Simulation summary

r2SCAN+rVV10 predicts that K₄Se₁₄Zr₃ in #15 has a formation enthalpy of -1.16 eV per atom.
DFT-r2SCAN predicts that Ba₈O₁₄Zr₃ in #13 has a formation enthalpy of -3.25 eV per atom.
r2SCAN+rVV10 predicts that Ca₂N₂Zn in #139 has a formation enthalpy of -0.91 eV per atom. Experiment gives it a formation enthalpy of -379 kJ/mol (298 K, calorimetry).
DFT-r2SCAN predicts that SrCaZnBiAs in Cmc21 has a formation enthalpy of -0.99 eV per atom.
r2SCAN+rVV10 predicts that Cl₂O₁₁Te₄Zr₂ in #2 has a formation enthalpy of -1.96 eV per atom.
DFT-r2SCAN predicts that TlCuPdSe5 in P21/m has a formation enthalpy of -0.28 eV per atom.
DFT-r2SCAN gives InNa₃O₅Si in #33 a formation enthalpy of -2.22 eV per atom.
DFT-r2SCAN predicts that C₂FePa in #38 has a formation enthalpy of -0.21 eV per atom.
DFT-r2SCAN gives LaPtCd in P-62m a formation enthalpy of -0.95 eV per atom.
r2SCAN+rVV10 gives In3SeBr3 in P21 a formation enthalpy of -0.69 eV per atom.
DFT-r2SCAN predicts that CLiNS in #12 has a formation enthalpy of -0.42 eV per atom.
DFT-PBEsol predicts that Be₂Li₂O₃ in #12 has a formation enthalpy of -2.39 eV per atom.
r2SCAN+rVV10 gives Br₄CaMg in #166 a formation enthalpy of -1.98 eV per atom.
DFT-PBEsol predicts that C₆K₅NaO₁₈ in #1 has a formation enthalpy of -1.50 eV per atom.
DFT-r2SCAN predicts that MoPtV in #123 has a formation enthalpy of -0.15 eV per atom.
r2SCAN+rVV10 predicts that CuBr in Fm-3m has a formation enthalpy of -0.18 eV per atom. Measurements on CuBr (A) find a formation enthalpy of -25 kcal/mol (298 K).
DFT-r2SCAN predicts that Cu₂InTi₂ in #127 has a formation enthalpy of -0.19 eV per atom.
DFT-r2SCAN gives BrCaCl in #129 a formation enthalpy of -2.44 eV per atom.
DFT-r2SCAN predicts that KBaTeBr in R3m has a formation enthalpy of -1.97 eV per atom.
DFT-r2SCAN predicts that La₂LiMg₃ in #194 has a formation enthalpy of -0.08 eV per atom.
DFT-r2SCAN gives Na9Li16Lu6Ir5 in P4/mmm a formation enthalpy of -0.28 eV per atom.
DFT-r2SCAN predicts that TlBa2PaO6 in C2/m has a formation enthalpy of -2.87 eV per atom.
DFT-r2SCAN predicts that anti-Th3P4-type La₄Sb₃ has a formation enthalpy of -1.33 eV per atom. Experimentally, La4Sb3 (I-43d) has a formation enthalpy of -832.1 kJ/mol (300 K, direct-reaction isoperibol calorimetry).
DFT-r2SCAN predicts that BaAu4Cd2 in I4/mcm has a formation enthalpy of -0.45 eV per atom.